Simulation summary

formula & symmetry & case & expt. & theory & remark & result \\
\hline
half-Heusler BiFeNb & F-43m & - & - & DFT (LDA) & - & energy of formation -0.1 eV per atom \\
rhombohedral ZnCd6Te7 & R3m & - & - & B3LYP+SOC & - & computed band gap 1.4 eV \\
hexagonal Zn3Pt & P6_3/mmc & - & - & DFT-PBEsol & - & elastic constant C33 221.6 GPa; elastic constant C44 44.74 GPa; Poisson's ratio (Hill average) 0.359; longitudinal speed of sound in a polycrystal 4.227 km/s; transverse speed of sound in a polycrystal 1.979 km/s; elastic Debye temperature 276.6 K \\
CaMgTl2Cl6 & R-3 & - & - & DFT-r2SCAN & - & volume 27 Å³ per atom \\
orthorhombic Al2Ga2N3P & Pmm2 & - & - & DFT (LDA) & - & density of states within about 0.2 eV of the Fermi level 0.034 states/eV per atom \\
trigonal WSeTe & P-3m1 & - & - & MGGAC & - & computed band gap 0.0 eV \\
cubic GaTi3B & Pm-3m & - & - & DFT (LDA) & without LO-TO splitting & top optical phonon 747 cm⁻¹ \\
9R-BaSiO3 & - & (11-20) in-plane biaxial strain of -1.2% & unstrained BaSiO3 (P212121): static permittivity 11.1 (polycrystal, 92.4% dense, Hakki-Coleman resonator) & DFT-r2SCAN & - & static permittivity 19 \\
rhombohedral TaAgCl6 & R-3 & - & - & PET-OMAD-S+D3(BJ) (machine-learned potential) & - & energy of formation -1.2 eV per atom \\
tetragonal ZnAgCa4 & P4/mmm & - & - & DFT-r2SCAN & - & resistivity from phonons at 300 K (in the basal plane) 20.49 μΩ cm; resistivity from phonons at 300 K (along c) 14.29 μΩ cm; electron-phonon coupling constant λ 0.294; electrons' mean free path at 300 K 10.00 nm \\
tetragonal Al2InP3 & I-4m2 & - & - & DFT-r2SCAN & - & volume 22 Å³ per atom \\
orthorhombic AgLiO2 & Pmna & in the PdAgO2 lattice & - & DFT-PBEsol & - & computed smallest direct gap 0.894 eV \\
chalcopyrite ZnSiN2 & - & (110) in-plane biaxial strain of -1% & - & DFT-r2SCAN & - & volume 10 Å³ per atom \\
trigonal AlB5N6 & P3m1 & at 10 GPa & - & PET-OMat-S (machine-learned potential) & - & mean lattice thermal conductivity at 300 K 224.7 W/(m K); lattice thermal conductivity across the c axis at 300 K 288.1 W/(m K); lattice thermal conductivity along the c axis at 300 K 97.77 W/(m K); mean lattice thermal conductivity at 300 K with a single isotope of each element 282.6 W/(m K) \\
ZB GaAs & - & - & a = 5.653 Å (cubic zinc blende, XRD peak at bulk reference position), density 5.3 g/cm³ (cubic, single crystal) & DFT-HSE06 & - & lattice constant a 5.683 Å; density 5.235 g/cm³; mean distance to the nearest neighbour 2.461 Å; shortest distance from As to its first shell of neighbours 2.461 Å; longest distance from As to its first shell of neighbours 2.461 Å \\
InAgCs2Cl6 double perovskite & - & - & - & r2SCAN+D3(BJ) & - & highest zone-centre vibration of the computed cell 290.6 cm⁻¹ \\
orthorhombic Si & Pbam & - & Si (Fd-3m): smallest direct gap 3.48 eV & TPSSh & - & computed smallest direct gap 1.625 eV \\
monoclinic ordered Cd0.5Zn0.5GeO2 & Pm & - & - & DFT-HSE06 & - & computed band gap 2.5 eV \\
WPt2Cu & P4/mmm & - & - & rev-vdW-DF2 & without LO-TO splitting & top optical phonon 213 cm⁻¹ \\
tetragonal Ni2PtPdGe2 & P4mm & - & - & PET-OMat-S (machine-learned potential) & - & bulk modulus 172 GPa \\
Ba2Ag3In & Cm & - & - & DFT-PBEsol & - & volume 28 Å³ per atom \\
orthorhombic CoTeI & Pmmn & uniaxial strain ε = +0.8% along [100] & - & r2SCAN+rVV10 & - & volume 26 Å³ per atom \\
Ag2AuSn2 & P3m1 & - & - & DFT-PBEsol & - & density of states within about 0.2 eV of the Fermi level 0.377 states/eV per atom; elastic constant C11 84.07 GPa; elastic constant C12 96.25 GPa; elastic constant C13 68.94 GPa; elastic constant C33 100.5 GPa; elastic constant C44 4.52 GPa \\
Zr6Ni2ON & C2/m & - & - & DFT-HSE06 & - & energy of formation -1.2 eV per atom \\